With GGA-PBEsol, we obtain for Li3CeBi2 (P-3m1) a unit-cell parameter a of 4.652 angstrom, a lattice constant c of 7.369 angstrom, a mass density of 6.961 g/cm^3, an average nearest-neighbour interatomic distance of 2.884 angstrom, a minimum first-shell coordination distance d_min of Ce of 3.262 angstrom and a d_max from Ce to its first coordination shell of 3.730 angstrom. Measurements on it find a = 4.679, c = 7.478 Å (200 K, diffraction).
With r²SCAN, we obtain for cubic WC (using the TiC cell parameters) (remark: without LO-TO splitting) a highest optical phonon frequency at Γ of 420 cm^-1.
Calculations on Al2 Cu3 O6 Y1 (C2/m) with r²SCAN yield a CBM effective mass of 0.68 m_0.
Calculations on Co3NiRu4 (Im-3m) with MACE-MPA-0 (machine-learned potential) yield a V/N of 12.5 A^3/atom.